DFT (LDA) predicts that cubic HgMgS$_8$Tm$_4$ [F$\bar{4}$3m] has an atomic volume of 23.1 Å³ per atom.
BLYP gives a 2D form of Au$_2$O$_4$S a CBM depth below vacuum of 4.17 eV.
PBE+U predicts that Bi3VTaO9 [P21] has a net magnetic moment μ of 0.07 μ_B/atom.
HSE06@PBE gives tetragonal H$_6$InMg$_2$Tl [P4/mmm] (biaxial ε$_∥$ = +2.4%, (100) plane) a theoretical energy band gap of 0.56 eV.
DFT (LDA) predicts that Li2TeO3 [Cc] has a Hill-averaged shear modulus G$_H$ of 26.25 GPa, a Hill-averaged Young's modulus of 68.71 GPa, a Poisson's ratio ν$_H$ in the Hill approximation of 0.308, a polycrystalline P-wave velocity of 4.605 km/s and a v$_t$ (polycrystal) of 2.423 km/s.
rev-vdW-DF2 gives GeO [Cmce] a m$_e$* of 0.39 m_0.
SevenNet-l3i5 (machine-learned potential) gives trigonal MoNTa [P3m1] a C$_{44}$ of 71.56 GPa, a Poisson's ratio ν$_H$ in the Hill approximation of 0.380, a polycrystalline P-wave velocity of 5.390 km/s, a v$_t$ (polycrystal) of 2.369 km/s and a Debye temperature Θ$_D$ from the average sound velocity of 340.7 K.
r²SCAN+rVV10 gives hexagonal SbSn [P6/mmm] a density of states N(E) averaged over approximately E$_F$ ± 0.2 eV of 0.485 states/eV per atom and an average Fermi velocity of 14.12 10⁵ m/s.
DFT-PBEsol gives orthorhombic AlAsGa$_4$P$_4$ [Imm2] (biaxial ε$_∥$ = -1.6%, (001) plane) a harmonic mean of the directional hole effective masses of 0.214 m_0, a strain energy E$_s$ of 4.730 meV atom⁻¹ and an average in-plane normal stress (+ tensile, − compressive) of -2.245 GPa.
PBE+D3(BJ) predicts that monoclinic S$_7$TeW$_4$ [Cm] (uniaxial [100] strain of -1.6%) has a cell length a of 10.88 Å, a unit cell dimension b of 6.404 Å, a c of 6.556 Å, a crystal density of 8.229 g/cc, a mean NN distance of 2.423 Å and a shortest bond length from Te to its first coordination sphere of 2.699 Å.
WC gives monoclinic Hg$_4$S$_5$Se$_3$Zn$_4$ [Cm] (uniaxial [100] strain of +1%) an atomic volume of 23.2 Å³ per atom.
DFT-PBEsol gives Mg2C [Fm-3m] (-3.6% uniaxial strain along [001], other dimensions held) a frequency of the lowest Γ-point optical mode (negative values denote imaginary frequencies) of 372.1 cm⁻¹, an average high-frequency dielectric constant of 8.524 and a polarization-averaged long-wavelength refractive index of 2.920.
DFT-PBE gives anatase-type O$_2$Sn [I4$_1$/amd] (remark: doubtful) a harmonic mean of the directional hole effective masses of 3.572 m_0.
DFT-PBE predicts that rhombohedral In$_3$O$_6$Sc [R3] (biaxial ε$_∥$ = +0.8%, (0001) plane) (remark: doubtful) has a harmonic mean of the directional hole effective masses of 2.125 m_0.
HSE03 predicts that tetragonal S$_2$Sn$_3$Te [I4/mmm] (same cell size and shape as Pb$_3$S$_2$Te) (remark: doubtful: the step to a band edge, which was taken from another method's bands, may not hold here) has a theoretical energy band gap of 0.00 eV.
DFT-PBEsol gives KTiOSe [Pmm2] (+0.75% biaxial strain in the (100) plane) a maximum distance from O to its first-shell neighbors of 1.914 Å and an ε$_{zz}$ (z normal to the (100) plane) of -0.356 %.
Experiment gives In0.75Ga0.25P (P63mc) a band gap of 1.6 eV (nanostructure, 10 K, photoluminescence assigned to band-to-band emission). GW (G0W0@PBE) gives orthorhombic GaIn$_3$P$_4$ [Amm2] a theoretical minimum direct energy gap of 1.220 eV.
DFT-PBE predicts that wurtzite InSb [P6$_3$mc] (biaxial ε$_∥$ = -0.8%, (0001) plane) has an ε$_{zz}$ (z normal to the (0001) plane) of 0.392 %.
DFT-PBEsol gives tetragonal Ga$_3$InP$_4$ [P$\bar{4}$m2] (remark: without LO-TO splitting) a highest phonon wavenumber at q = 0 (without LO–TO splitting) of 368 cm⁻¹.
In experiments on TiO2 (anatase, I41/amd), the band gap is 3.3 eV. DFT-r2SCAN gives TiO2 [P6422] a theoretical energy band gap of 3.90 eV.
vdW-DF-cx predicts that orthorhombic Al$_4$Co$_2$MoW [Pmm2] (biaxial ε$_∥$ = +0.5%, (001) plane) (remark: not the ground state) has a density of states N(E) averaged over approximately E$_F$ ± 0.2 eV of 0.847 states/eV per atom, a spin polarization near the Fermi level of 4.76 % and a maximum spin magnetic moment on a single atom of 0.631 Bohr magnetons.
r²SCAN+rVV10 gives monoclinic GeO$_3$Zn$_2$ [Cm] a harmonic mean of the directional hole effective masses of 1.669 m_0.
DFT-r2SCAN predicts that monoclinic O$_6$Si$_2$Ti [C2] has an atomic volume of 14.3 Å³ per atom.
DFT-PBE predicts that cubic Ba$_2$O$_6$SnTi [Fm$\bar{3}$m] has a cell length a of 8.198 Å, a crystal density of 6.478 g/cc, a mean NN distance of 2.187 Å, a shortest bond length from Ti to its first coordination sphere of 1.996 Å and a maximum distance from Ti to its first-shell neighbors of 1.996 Å.
DFT-PBE predicts that tetragonal MgO$_3$Zn$_2$ [I$\bar{4}$m2] has an atomic volume of 12.5 Å³ per atom.
DFT-r2SCAN gives CaCoO3 [Pm-3m] (at 12 GPa) a net magnetic moment μ of 0.49 μ_B/atom.
Experimentally, P2Zn3 (P42/nmc) has a volume of 18.59 Å³/atom (diffraction). DFT-PBE gives cubic P$_2$Zn$_3$ [Pn$\bar{3}$m] an atomic volume of 18.6 Å³ per atom.
DFT-PBEsol predicts that cubic Laves phase LaAl2 [Fd-3m] has a frequency of the lowest Γ-point optical mode (negative values denote imaginary frequencies) of 105.3 cm⁻¹.
SCAN gives a sheet of WMoO6 (remark: doubtful) a VBM depth below vacuum of 9.17 eV.
DFT-PBE gives Fe2C [Pnnm] (spins alternating (100) planes) a density of states N(E) averaged over approximately E$_F$ ± 0.2 eV of 1.155 states/eV per atom and a maximum spin magnetic moment on a single atom of 1.287 Bohr magnetons.
DFT-PBE predicts that trigonal N$_2$TaW [P$\bar{3}$m1] has a crystal density of 15.48 g/cc, a mean NN distance of 2.210 Å, a cell length a of 5.772 Å, a c of 5.841 Å and a ⟨d⟩ from the W site to its 6 NNs of 2.211 Å.
DFT (LDA) gives cubic AlBCo$_3$ [Pm$\bar{3}$m] a maximum spin magnetic moment on a single atom of 0.002 Bohr magnetons.